With DD-RSH-CAM, we obtain for B4C [Cm] a calculated band gap of 4.04 eV. When B4C (rhombohedral, R-3m) is measured, the band gap is 2.1 eV (298 K, listed as direct).
Calculations on chalcopyrite CuAlSe2 with TASK yield a calculated band gap of 2.40 eV. Experimentally, it has a band gap of 2.61 eV (diffuse reflectance).
With HSE06, we obtain for Ga4SnO8 [C2/m] a calculated least direct gap of 4.10 eV, a calculated band gap with spin-orbit coupling of 4.06 eV, a density of 5.81 g/cm³ and an energy above competing phases of 2 meV/atom.
Calculations on cubic Pb2MgWO6 with HSE06 yield a calculated band gap of 3.52 eV.
Calculations on BaAu2O4 [I41/a] with r2SCAN+U yield a magnetic moment of 0.00 μB per atom.
Calculations on La3NiGa [Pmc21] with r²SCAN yield a magnetic moment of 0.00 μB per atom.
With r²SCAN, we obtain for LiHfON [I41md] a Debye mean of the sound speeds of 3.84 km/s, a highest sound speed in any direction of 6.96 km/s, a lowest sound speed in any direction of 2.69 km/s, an acoustic impedance of a polycrystal of 49.1 MRayl and a least lattice thermal conductivity at 300 K by Cahill's model of 1.23 W/(m K).
Calculations on V4AlC3 MAX phase [P63/mmc] with isotropic Eliashberg theory in r2SCAN yield a superconducting temperature by isotropic Eliashberg theory of 0.0 K.